Calculations on AlLa3O6 (R32) with SevenNet-l3i5 (machine-learned potential) yield a softest optical mode frequency at q = 0 (negative if unstable) of 82.85 cm⁻¹.

Calculations on Cl6InLiTl2 (P4/mmm) with DFT-r2SCAN yield a CBM effective mass of 0.60 m_e.

Calculations on BIn3P4 (P-43m) (under 1 GPa) with DFT-PBEsol yield a unit-cell parameter a of 5.511 Å, a calculated density of 4.753 g/cm³, a mean NN distance of 2.220 Å, a distance from phosphorus to the closest atom in its first coordination shell of 2.038 Å, a longest P bond length in the first coordination shell of 2.038 Å and a ΔV/V of -1.172 %.

Calculations on AuCr2O4Ru (C2/m) with MACE-MPA-0 (machine-learned potential) (remark: not the ground state) yield a B_0 of 164 GPa.

With Stillinger-Weber (force field), we obtain for Hg6SeTe6Zn (R3m) ((0001)-plane biaxial strain: +2%) a volume of 32.7 Å³ per atom.

Calculations on HfO8Si2Sn (Imm2) ((001)-plane biaxial strain: -0.8%) with DFT-r2SCAN yield a CBM effective mass of 0.36 m_e.

With DFT (LDA), we obtain for Cu2GaAlSe4 (I-4) a volume of 21.4 Å³ per atom.

With DFT-PBEsol, we obtain for Al2Ga (P-3m1) a heat of formation of 0.01 eV atom⁻¹.

Calculations on diamond cubic Si (Fd-3m) with DFT-PBE yield a volume of 20.5 Å³ per atom. In experiments on Si (Fd-3m), the volume is 20.02 Å³/atom (298 K, diffraction).

Calculations on O5SbTa (Pmc21) with MACE-MPA-0+D3(BJ) (machine-learned potential) (remark: doubtful) yield a softest optical mode frequency at q = 0 (negative if unstable) of 33.75 cm⁻¹.

With PBE+D3(BJ), we obtain for MoNbS2Se2 (P-6m2) a heat of formation of -0.89 eV atom⁻¹.

Calculations on Ba2Zr2Co3O8 (I4/mmm) with DFT-PBEsol yield a net magnetization of 0.20 μB/atom.